{"formula": "Pd2Sr3As3", "sg": "Cmcm", "xc": "PET-MAD-S 1.6 (machine-learned potential)", "remark": "without LO-TO splitting", "highest phonon wavenumber at q = 0 (without LO–TO splitting) [cm⁻¹]": 223}
{"formula": "AgK2Fr3Sb2", "sg": "R-3m", "case": "Te_Sb center, substitution level 1/8", "xc": "r2SCAN", "calculated largest gap near EF [eV]": 0.981, "calculated gap between the highest occupied and lowest unoccupied levels [eV]": 0.000}
{"formula": "ceria (cerium dioxide)", "case": "K_Ce center, substitution level 1/8", "xc": "PBEsol", "ΔE_sub [eV]": 12.27}
{"formula": "lithium orthoniobate", "sg": "Pmn21", "xc": "SevenNet-l3i5 (machine-learned potential)", "mean atomic volume [Å³/atom]": 11.8, "experiment": "Li3NbO4 (C2/m): volume = 9.48 Å³/atom (300 K, diffraction)"}